Task: estimate the GGA-PBEsol result for SrAg<sub>2</sub>Al (R3m) (using the SrAg<sub>2</sub>Zn cell parameters).
Answer: phonon-limited resistivity at 300 K 17.2 μΩ cm

Q: What does LDA give for Sr<sub>2</sub>SCl<sub>2</sub> (P-3m1)?
A: The mean electron effective mass is 0.62 m_e.

Task: estimate the r²SCAN result for InGaBAlAs<sub>4</sub> (Pm) (remark: doubtful: the gap is so narrow that the bands may be crossed or inverted).
Answer: calculated band gap 0.12 eV

Task: estimate the GGA-PBEsol result for BeHgMg<sub>2</sub>Te<sub>4</sub> (R3m).
Answer: formation energy -0.47 eV/atom

Task: estimate the HSE result for Fr<sub>6</sub>H<sub>2</sub>BrCl<sub>3</sub> (Cm).
Answer: calculated smallest direct gap 3.602 eV

Task: estimate the SevenNet-0 (machine-learned potential) result for PdCd2 (P-3m1).
Answer: formation energy -0.22 eV/atom

Task: estimate the vdW-DF-cx result for ordered Sn<sub>0.375</sub>Si<sub>0.125</sub>Ge<sub>0.5</sub> (Pmm2).
Answer: calculated band gap 0.00 eV

Task: estimate the Stillinger-Weber (force field) result for ZnTe (P6422) (remark: doubtful: it relaxed to a cell whose proportions differ from the given one's by over 8%).
Answer: volume 26.8 Å³/atom
Measurements on ZnTe (F-43m) find a volume of 28.22 Å³/atom (diffraction).

Q: What does MACE-MPA-0 (machine-learned potential) give for Nb3B4 (Immm) (-1.6% biaxial strain in the (100) plane)?
A: The lowest optical phonon at the zone centre (negative if imaginary) is 196.8 cm⁻¹.

Task: estimate the LDA result for Ga<sub>2</sub>GeTe (I-42d) (remark: without LO-TO splitting).
Answer: highest zone-center phonon frequency 293 cm-1

Q: What does r²SCAN give for tetragonal PtO?
A: The density is 13.52 g/cm³, the mean distance to the nearest neighbour is 2.050 Å, the lattice constant a is 3.130 Å and the mean distance from the Pt site to its 4 nearest neighbours is 2.050 Å.
In the lab, PtO (P42/mmc) shows a density of 14.1 g/cm³ and a = 3.04, c = 5.33 Å (B17 type).

Task: estimate the vdW-DF2 result for ordered Sn<sub>0.6</sub>Si<sub>0.3</sub>Ge<sub>0.1</sub> (R3m) (uniaxial [11-20] strain of +1%).
Answer: energy relative to the unstrained cell 0.442 meV/atom and uniaxial stress, positive in tension 0.524 GPa

Q: What does AM05 give for NaZnP (P-6m2)?
A: The volume is 20.5 Å³/atom.

Q: What does HSE give for Fe<sub>2</sub>CoMn<sub>2</sub>Ni (P4mm) (remark: doubtful: it relaxed to a cell whose proportions differ from the given one's by over 8%)?
A: The density of states within about 0.2 eV of the Fermi level is 0.436 states/eV per atom, the spin polarisation near the Fermi level is -44.60 % and the largest spin moment on one atom is 3.994 μB.

Q: What does r²SCAN give for LaMnSi (P4/nmm) (using the LaMnGe cell parameters) (remark: doubtful: it relaxed to a cell whose proportions differ from the given one's by over 8%)?
A: The lowest optical phonon at the zone centre (negative if imaginary) is 99.24 cm⁻¹.

Q: What does HSE give for HfAgCu (P4/nmm)?
A: The density of states within about 0.2 eV of the Fermi level is 0.302 states/eV per atom, the elastic constant C11 is 130.8 GPa, the elastic constant C12 is 148.1 GPa, the elastic constant C13 is 101.1 GPa, the elastic constant C33 is 191.1 GPa and the elastic constant C44 is 50.32 GPa.